Simulation summary

DFT-PBEsol run on MgInZr8Au2 (I4/mmm) finished: softest optical mode frequency at q = 0 (negative if unstable) = 39.37 cm-1
DFT-PBEsol run on Ca2AgGa (Fm-3m) finished: electrical resistivity at 300 K = 17.8 uOhm cm
DFT-r2SCAN run on K2LiI2Br (Immm) finished: theoretical band gap E_g = 4.61 eV
MS0 run on CsZnAs (C2/m), at 4 GPa finished: mean atomic volume = 28.7 Å³/atom
HLE17 run on Ag2Te (P6_3/mmc) finished: density of states N(E) averaged over approximately E_F ± 0.2 eV = 0.063 states/eV per atom
DFT-r2SCAN run on CdS (P63mc) (remark: without LO-TO splitting) finished: top zone-centre optical mode = 296 cm-1 [measured: CdS (F-43m): highest zone-centre phonon 246 cm⁻¹ (film, 4.1 nm, 100 K, in situ resonant Raman)]
DFT-r2SCAN run on CaNb2O6 (C2/m), -1% biaxial strain in the (001) plane finished: strain-induced change in total energy = 1.881 meV/atom, mean biaxial stress (tension positive) = -2.190 GPa
vdW-DF3-opt1 run on La3FeBi (R3m), -2% biaxial strain in the (0001) plane finished: density of states N(E) averaged over approximately E_F ± 0.2 eV = 0.860 states/eV per atom, strain-induced change in total energy = 8.825 meV/atom, mean biaxial stress (tension positive) = -2.451 GPa